DFT results

formula & space group & case & experiment & theory & remark & result \\
\hline
monoclinic Sn3Ca2O8 & C2/m & - & - & HSE06 with spin-orbit coupling & - & computed band gap 4.3 eV \\
CdZn4Se4S & Imm2 & - & - & r2SCAN+rVV10 & - & bulk modulus 67 GPa \\
monoclinic GaMnCuS3 & Cm & - & - & HSE06 & - & computed least direct gap 2.06 eV \\
KFeTi3O8 & Cm & - & - & DFT (HSE06) & - & band gap of the HSE06 run from which G0W0 starts 3.73 eV \\
trigonal K3BrCl2 & P-3m1 & - & - & r²SCAN & - & computed band gap 5.2 eV \\
tetragonal Rh3Fe13 & P4/mmm & - & - & r²SCAN & - & net moment 2.4 μB per atom \\
orthorhombic PdSbO4 & Cmmm & - & - & r2SCAN+rVV10 & - & energy of formation -1.1 eV per atom \\
tetragonal Ni9Cr2Ti & P4/mmm & - & - & GGA-PBEsol & - & volume 11 Å³ per atom \\
monoclinic germanium arsenide & - & - & band gap = 0.8 eV (monoclinic layered, single crystal, 77 K, scanning tunnelling spectroscopy) & HSE06 & - & computed least direct gap 0.74 eV; computed band gap with spin-orbit coupling 0.73 eV \\
hexagonal lanthanum oxide & - & - & density = 6.51 g/cm³ (approximate) & SCAN & - & density 6.64 g/cm³ \\
(10-17)-oriented rhombohedral SrZrB2O6 surface & R-3 & - & - & r²SCAN & perhaps lowered by a distortion & surface energy 0.8 J/m² \\
orthorhombic Al2InP3 & Imm2 & - & - & r²SCAN & - & electronic permittivity by r2SCAN 7.99 \\
cubic RuCdBa2O6 & Fm-3m & - & - & r²SCAN & - & energy of formation -2.0 eV per atom \\
C15 Ru2La & - & - & - & r²SCAN & - & energy of formation -0.1 eV per atom \\
rhombohedral AlZnPS & R3m & - & - & r²SCAN & - & computed least direct gap 0.31 eV \\
(110)-oriented cubic AlCoDy4 surface & F-43m & - & - & r²SCAN & - & surface energy 1.3 J/m² \\
cubic Ga6Pt7Sc4 & Im-3m & - & - & the RPA on a reaction (on r2SCAN's orbitals) & - & energy given off on taking up N2 by the RPA 3.98 eV per molecule \\
ringwoodite (magnesium orthosilicate) & - & - & - & AFQMC on cohesion (with the RPA's size correction) & - & cohesive energy by AFQMC 5.805 eV per atom; share of the cohesive energy that comes from correlation 30 % \\
α-quartz beryllium fluoride & P3_121 & - & BeF2 (amorphous): bulk modulus = 19 GPa (adiabatic) & r²SCAN & - & bulk modulus 24 GPa \\
Ge5Si11 & P1 & (-231) surface & - & r²SCAN & may be polar & surface energy 1.6 J/m² \\
monoclinic Ti2Sc2O7 & C2/m & - & - & r²SCAN & - & net moment 0.0 μB per atom \\
B33 HfNi & Cmcm & (010) surface, no spin & - & r²SCAN & - & surface energy 1.8 J/m² \\
NaSrAs & P-62m & - & - & diffusion Monte Carlo on cohesion (with LDA's fixed nodes, against r2SCAN+rVV10) & - & correction by diffusion Monte Carlo to the cohesive energy -0.18 eV per atom \\
rhombohedral GaCo5Mn4 & R-3m & double counting: fixed, bands: pbesol, kelvin: 600 & - & PBEsol+DMFT at 600 K with a fixed double counting & - & magnetic ions' share of the states at the poorer edge of the gap by DMFT, taken as 0 if there is no gap or a wide band sets it 0.00 %; mean lasting moment of the Mn atoms by DMFT 3.33 μB \\
tetragonal Al2CoMn & P4/mmm & - & - & r²SCAN & - & energy of formation -0.4 eV per atom \\
(013)-oriented orthorhombic CoTa2B2 surface & Immm & - & - & r²SCAN & - & surface energy 3.5 J/m² \\
CaTi(BO3)2 & R-3 & - & - & r²SCAN & - & density 3.27 g/cm³; energy above competing phases 4 meV/atom; cohesive energy 6.64 eV/atom \\
orthorhombic lithium borohydride monoammoniate (Li(NH3)BH4) & P2_12_12_1 & - & - & r2SCAN+rVV10 & - & computed band gap 6.2 eV \\
(01-11)-oriented trigonal Ga3Co2 surface & P-3m1 & - & - & r²SCAN & - & surface energy 1.4 J/m² \\
Y3Cu & Pnma & (021) surface & - & r²SCAN & - & surface energy 1.1 J/m² \\
rhombohedral MoV3O6 & R3 & - & - & DFT (HSE06) & - & band gap of the HSE06 run from which G0W0 starts 1.95 eV \\
tetragonal Ti2Ba3O6 & I4/mmm & - & - & r²SCAN & - & bulk modulus 106 GPa \\